First-principles data

Within PET-OMat-S (machine-learned potential), AgNi3Sn3 in Cm is found to have a bulk modulus of 99 GPa. Within DFT (LDA), CdSnZn2O4 in Imm2 (remark: doubtful: it includes the strain energy of another functional's geometry) is found to have an E_form of -1.24 eV per atom. Within N12, InGa3P2Sb2 in Cmm2 (+3% uniaxial strain along [100]) is found to have a strain energy of 5.666 meV/atom and an axial stress under uniaxial loading (tensile positive) of 2.526 GPa. Within rev-vdW-DF2, monoclinic Ga2InS3 in C2/m is found to have an electron effective mass m* of 0.28 m_0. orthorhombic NbY3O7 in Pnma was studied in DFT (r2SCAN) (remark: doubtful), where its electron effective mass m* equals 2.03 m_0. BaFe2N4O14 in C2/c was studied in HLE17 (remark: doubtful), where its maximum spin magnetic moment on a single atom equals 3.623 μ_B. monoclinic C28H16S2 in P2_1/c (under 1.5 GPa pressure) was studied in SG4, where its theoretical bandgap energy equals 1.63 eV. tetragonal AlMn2V3 in P4/mmm was studied in SOGGA, where its density of electronic states g(E) within roughly 0.2 eV on either side of the Fermi level equals 0.871 states/eV per atom. Within HSE12, orthorhombic AuCr2N in Pmmn (remark: not the ground state; doubtful) is found to have a theoretical bandgap energy of 0.00 eV. Within DFT (r2SCAN), trigonal Mn6SSeTe4 in P3m1 is found to have a volumetric mass density of 4.461 g/cm3, a mean nearest-neighbour (NN) spacing of 2.640 Å, a lattice constant a of 4.377 Å, a lattice parameter c of 21.34 Å and a Mn-site bond length averaged over the 4 nearest neighbours of 2.682 Å. Within DFT (r2SCAN), Cd4Zn2S3Se3 in C2/m is found to have an E_form of -0.63 eV per atom. Within DFT-PBEsol, trigonal Al2MoTi3 in P-3m1 is found to have a volume of 15.6 Å^3/atom. In the lab, Si (Fd-3m) shows a volume of 20.02 Å³/atom (300 K, diffraction). Within GFN1-xTB (tight binding), simple cubic silicon is found to have a volume of 17.4 Å^3/atom. rhombohedral CuGePSe in R3m (+1.5% biaxial (10-10) strain at constant perpendicular cell length) was studied in DFT-PBEsol, where its density of electronic states g(E) within roughly 0.2 eV on either side of the Fermi level equals 0.194 states/eV per atom, its avg. Fermi velocity vF equals 3.997 10⁵ m/s, its strain energy equals 4.923 meV/atom and its mean in-plane stress σ∥ (positive = tensile) equals 2.581 GPa. triclinic C11H17NS3 in P1 was studied in r2SCAN+D4 (remark: doubtful), where its electron effective mass m* equals 5.73 m_0. orthorhombic Al6PtRh5 in Cmmm was studied in optB86b-vdW (remark: doubtful: it includes the strain energy of another functional's geometry), where its E_form equals -1.04 eV per atom. Within LDA (VWN), antiperovskite SnCa3O (+1.5% (110) biaxial strain) is found to have a theoretical bandgap energy of 0.00 eV. Within DFT-PBEsol, orthorhombic VCaF5 in Immm (remark: not the ground state; doubtful: it relaxed to a cell whose proportions differ from the given one's by over 8%) is found to have a magnetic moment of 0.00 μB per atom. Ta2MnSe4 in C2/m (spins parallel) was studied in DFT (LDA), where its magnetic moment equals 0.63 μB per atom. Within PET-OMat-S (machine-learned potential), cubic Ga12Mo in Im-3 is found to have a vL (polycrystal) of 1.784 km s⁻¹, a S-wave velocity of the polycrystalline material of 1.161 km s⁻¹ and a Debye temperature ΘD from the average sound velocity of 145.6 K. Within BEEF-vdW, CdSc2CSn in P4/mmm is found to have an E_form of -0.33 eV per atom. trigonal Bi2TaHf3As2 in P3m1 (constrained to the Hf3ZrBi2As2 lattice) was studied in WC, where its density of electronic states g(E) within roughly 0.2 eV on either side of the Fermi level equals 0.397 states/eV per atom. Within DFT-PBEsol, monoclinic Nb3TaGa4O16 in C2 is found to have an electron effective mass m* of 1.07 m_0. orthorhombic CuPd2Ta in Fmmm was studied in DFT-PBEsol (remark: doubtful: it relaxed to a cell whose proportions differ from the given one's by over 8%), where its E_form equals -0.34 eV per atom. As measured, unstrained CoO (rock salt, Fm-3m) has an ordered moment of 3.8 μB (for Co). cubic cobalt(II) oxide in Fm-3m (+1.6% (110) biaxial strain) was studied in SOGGA (remark: not the ground state), where its density of electronic states g(E) within roughly 0.2 eV on either side of the Fermi level equals 1.838 states/eV per atom, its avg. Fermi velocity vF equals 1.495 10⁵ m/s, its spin polarisation near the Fermi level equals -68.38 %, its maximum spin magnetic moment on a single atom equals 2.373 μ_B, its strain energy equals -2.019 meV/atom and its mean in-plane stress σ∥ (positive = tensile) equals -1.209 GPa. cubic NbPbSrNaO6 in F-43m was studied in mBJ (remark: doubtful), where its harmonic mean of the directional hole effective masses equals 1.820 m_0. Cs2BaSrTe2F2 in P4mm was studied in evGW0@PBEsol, where its theoretical bandgap energy equals 2.61 eV. Within DFT-PBEsol, tetragonal Pd5Pt2Fe2Mn in P4mm (-0.8% (001) biaxial strain) is found to have a volume of 13.9 Å^3/atom. tetragonal La2AsPO8 in I-4 (uniaxial strain ε = +2% along [100]) was studied in hybrid DFT (HSE06), where its lattice parameter c equals 11.81 Å, its volumetric mass density equals 5.497 g/cm3, its mean nearest-neighbour (NN) spacing equals 1.762 Å, its shortest center-to-vertex distance in the P coordination polyhedron equals 1.548 Å, its longest P bond length in the first coordination shell equals 1.548 Å and its average Poisson strain equals -0.759 %. Within DFT (LDA), orthorhombic NiIrCoTa in Pmmm is found to have a bulk modulus of 303 GPa. Within DFT-PBEsol, trigonal Hg2Cd2STe3 in P3m1 (+0.5% (0001) biaxial strain) is found to have a strain energy of 0.367 meV/atom and a mean in-plane stress σ∥ (positive = tensile) of 0.366 GPa. Sc4CdCu2Zn in R-3m (-1.5% biaxial strain in the (0001) plane) was studied in DFT-PBEsol, where its theoretical bandgap energy equals 0.00 eV.